Simulation summary

[rev-vdW-DF2] WTeO6 (space group Pmmn): mean atomic volume = 12 Å^3/atom
[PBE] LiBiTe2 (space group R3m): mean atomic volume = 39 Å^3/atom
[PBEsol] Sr3Zr3Co2Ni2 (space group Cm), biaxially strained by +0.5% in the (100) plane: mean atomic volume = 23 Å^3/atom
[PBEsol] LaCuSn (space group P63/mmc): mean atomic volume = 24 Å^3/atom
[PBE+D3(BJ)] Hf2CO2 (space group I4/mmm): mean atomic volume = 15 Å^3/atom
[RPBE] Pb2ZrTiO6 (space group P4/mmm): mean atomic volume = 14 Å^3/atom
[PBEsol] W2TeO9 (space group Cmmm): mean atomic volume = 15 Å^3/atom
[PBE] hexagonal BaVS3 (space group P63/mmc): mean atomic volume = 22 Å^3/atom; vs experiment: volume = 22.06 Å³/atom (diffraction)
[PET-OMat-S (machine-learned potential)] Sc2GaN3 (space group Immm): mean atomic volume = 11 Å^3/atom
[LDA] AgCuIn (space group P3m1): mean atomic volume = 16 Å^3/atom
[LDA] Al3PAs2 (space group Imm2): mean atomic volume = 22 Å^3/atom
[PBEsol] SiGe (space group Ama2): mean atomic volume = 21 Å^3/atom
[PBE] PdNi3 (space group C2/m), uniaxial strain ε = +0.8% along [001]: mean atomic volume = 12 Å^3/atom
[LAK] Li2HOCl (space group Pnma): mean atomic volume = 15 Å^3/atom
[PBEsol+D3(BJ)] MgZnO2 (space group P3m1), biaxially strained by -0.75% in the (0001) plane: mean atomic volume = 12 Å^3/atom
[PET-MAD-S 1.6 (machine-learned potential)] Pb2ZrSnO6 (space group P4mm), biaxially strained by -1% in the (110) plane: mean atomic volume = 14 Å^3/atom
[PBEsol] FeAsCl (space group Pmn21), at 5 GPa: mean atomic volume = 15 Å^3/atom
[LDA] Hf3Si3As8 (space group Imm2): mean atomic volume = 21 Å^3/atom
[PBE] SrZrO3 (space group P4mm): mean atomic volume = 15 Å^3/atom; vs experiment: SrZrO3 (Pnma): volume = 13.79 Å³/atom (diffraction)
[PBE] Ta4WC5 (space group R-3m), biaxially strained by -1.5% in the (0001) plane: mean atomic volume = 11 Å^3/atom
[MACE-MPA-0 (machine-learned potential)] HfZr3Se8 (space group P-43m): mean atomic volume = 24 Å^3/atom
[r2SCAN] lanthanum yttrium oxide (space group C2/m): mean atomic volume = 15 Å^3/atom
[PET-MAD-S 1.6 (machine-learned potential)] V2SeS (space group C2/m): mean atomic volume = 15 Å^3/atom
[rSCAN] HfOSe (space group F-43m): mean atomic volume = 17 Å^3/atom
[r2SCAN] YScGaN3 (space group Pm): mean atomic volume = 12 Å^3/atom
[PET-MAD-S 1.6 (machine-learned potential)] Ge2ZnH6 (space group I4/mmm): mean atomic volume = 9 Å^3/atom
[r2SCAN] In3Ga2Sb5 (space group Cm), uniaxial strain ε = -1.2% along [100]: mean atomic volume = 32 Å^3/atom
[optB88-vdW] TaWS4 (space group P-6m2): mean atomic volume = 19 Å^3/atom
[PBEsol] PbSnCdSe3 (space group I4mm): mean atomic volume = 26 Å^3/atom
[PBEsol] MgO (space group Fm-3m): mean atomic volume = 9 Å^3/atom; vs experiment: volume = 9.35 Å³/atom (300 K, diffraction)
[PBE] CdZnTe2 (space group R3m), biaxially strained by -2.4% in the (0001) plane: mean atomic volume = 32 Å^3/atom
[LDA+U] CoNiF4 (space group Cmmm), biaxially strained by +3.6% in the (001) plane (remark: doubtful: the cell isn't fully relaxed): mean atomic volume = 11 Å^3/atom